formula	space group	system	expt.	functional	remark	result
CoFeLa2O6	P-1	-	-	DFT-PBEsol	-	a 5.376 Å; b 5.381 Å; unit-cell parameter c 5.396 Å; ρ 7.270 g/cm^3; average nearest-neighbor distance ⟨d_NN⟩ 2.009 Å
O2Sb	P4_2/mnm	-	-	DFT (r2SCAN)	doubtful	relative total energy (C2/c phase taken as zero) 274.2 meV atom⁻¹
HfSTe	-	sheet, +3.6% biaxial strain in its plane	-	DFT-PBEsol	doubtful	valence band maximum below the vacuum level 4.72 eV
LaNaO6Ti2	P4/mmm	-1% isotropic strain within the (110) plane	-	RPBE	-	computed minimum vertical band gap 2.187 eV
MgO2Zn	P3m1	+2.4% [0001] uniaxial strain	MgO2Zn (alloy, P63mc): band gap 4.5 eV (film)	WC	-	computed E_gap 1.58 eV
CuGeO2	P4/nmm	-	-	rev-vdW-DF2	-	ρ 5.206 g/cm^3; average nearest-neighbor distance ⟨d_NN⟩ 1.967 Å; a 3.742 Å; unit-cell parameter c 7.661 Å; average distance from the Cu site to its 4 nearest neighbors 1.914 Å
rock salt FLi	-	-	band gap 14.2 eV (bulk)	DFT-PBE	-	computed E_gap 8.82 eV
K4ZnP2	R-3m	-	-	HSE06@PBE	-	computed E_gap 1.55 eV
Al7Cu3Ir2Ru2	P4mm	+2.4% isotropic strain within the (100) plane	-	DFT-PBE	-	computed E_gap 0.00 eV
Co4MnO8Sb	C2/m	-	-	PBE+U	-	a 10.44 Å; b 6.028 Å; unit-cell parameter c 6.230 Å; β angle of the conventional unit cell 125.0 deg
As3In5P2	Imm2	+1% isotropic strain within the (010) plane	-	DFT-PBE	-	min. optical phonon freq. at Γ (imag. as negative) 44.71 cm^-1
Bi5SbTe9	-	sheet, -0.5% biaxial strain in its plane	-	HSEsol	-	valence band maximum below the vacuum level 5.59 eV
NbO10Ta3	Pm	+1% [001] uniaxial strain	-	DFT-PBE	-	longest O bond length in the first coordination shell 2.231 Å; average strain perpendicular to the loading direction -0.290 %
NbScSn4	I422	+1.5% isotropic strain within the (110) plane	-	optB88-vdW	-	computed E_gap 0.00 eV
Zn2SeTe	P3m1	-3.6% uniaxial strain along [0001]	-	DFT-PBE	-	directionally averaged hole effective mass (harmonic mean) 0.252 m₀; strain energy E_s 9.660 meV atom⁻¹; uniaxial stress (tension positive) -3.133 GPa
NiO	R-3m	+2% uniaxial strain along [11-20]	unstrained NiO (NaCl type, rhombohedrally distorted, R-3m): a = 4.18 Å; unstrained NiO (trigonal, R-3m): density 6.79 g/cm³ (296 K, X-ray density)	DFT-PBEsol	-	a 2.924 Å; unit-cell parameter c 7.028 Å; ρ 7.059 g/cm^3; average nearest-neighbor distance ⟨d_NN⟩ 2.054 Å; minimum distance from Ni to its nearest neighbors 2.054 Å; longest Ni bond length in the first coordination shell 2.069 Å
Mo3S4Se2	-	two-dimensional crystal	-	DFT-PBE	doubtful: it includes the strain energy of another functional's geometry	E_form -0.82 eV/atom
S2Sn	-	two-dimensional crystal, +1.5% in-plane biaxial strain	-	DFT (LDA)	-	min. optical phonon freq. at Γ (imag. as negative) 196.2 cm^-1
AlBi2FeSe6	R3	-	-	DFT-PBEsol	-	highest spin magnetic moment among all atomic sites 3.328 μB
Mg2O3Zn	P-3m1	-0.8% [1-100] uniaxial strain	-	MACE-MPA-0 (machine-learned potential)	-	strain energy E_s 0.474 meV atom⁻¹; uniaxial stress (tension positive) -1.935 GPa
AlCuRu	F-43m	-	-	DFT (LDA)	without LO-TO splitting	maximum zone-center phonon frequency (no LO-TO splitting) 287 cm^-1
CHfNTi	R3m	-	-	rev-vdW-DF2	-	N(E) within ~0.2 eV of E_F 0.309 states/eV per atom; mean carrier speed at the Fermi energy 6.356 10⁵ m/s
L12 Ni3Fe	Pm-3m	-	saturation moment per atom 1.2 μB (Cu3Au type, 0 K, ordered state)	DFT (r2SCAN)	-	net magnetic moment μ 1.31 Bohr magnetons per atom
InGa3As2Sb2	Cmm2	-1% biaxial strain in the (001) plane	-	DFT-PBE	-	cell volume per atom 28.0 Å³ per atom